Within r²SCAN, Ga5Zn3Ba4 [P-6m2] is found to have a formation energy from the elements of -0.4 eV/atom. Experiment gives SrO2 (I4/mmm) a formation enthalpy of -633.4 kJ/mol (298 K). Within r²SCAN, SrO2 [Immm] is found to have a formation energy from the elements of -2.1 eV/atom. InPt2Se3 [P-3m1] was studied in r²SCAN, where its formation energy from the elements equals -0.5 eV/atom. In the lab, AuSc (Pm-3m) shows a formation enthalpy of -0.789 eV/atom. CsCl-type AuSc was studied in r2SCAN+rVV10, where its formation energy from the elements equals -0.8 eV/atom.